First-principles data

## GeSi3 (P3m1, no. 156), +1% biaxial strain in the (10-10) plane
SevenNet-0 (machine-learned potential) results
strain energy per atom: 2.008 meV atom⁻¹
average in-plane stress (tensile positive): 1.482 GPa

## In2AlGaO6 (Cm, no. 8), -4.5% biaxial strain in the (100) plane
HSE06@PBE results
calculated smallest valence-to-conduction band gap at the same k-point: 3.964 eV

## ZnSbBiS (P4/nmm, no. 129), at 3 GPa
LDA results
mean atomic volume: 21.9 Å3/atom

## vacancy-ordered double perovskite cesium hexachlorostannate(IV) (Fm-3m, no. 225)
PET-OMat-S (machine-learned potential) results
remark: without LO-TO splitting
top zone-centre optical mode: 280 1/cm
measured: highest zone-centre phonon = 308 cm⁻¹ (vacancy-ordered double perovskite, powder, Raman spectroscopy)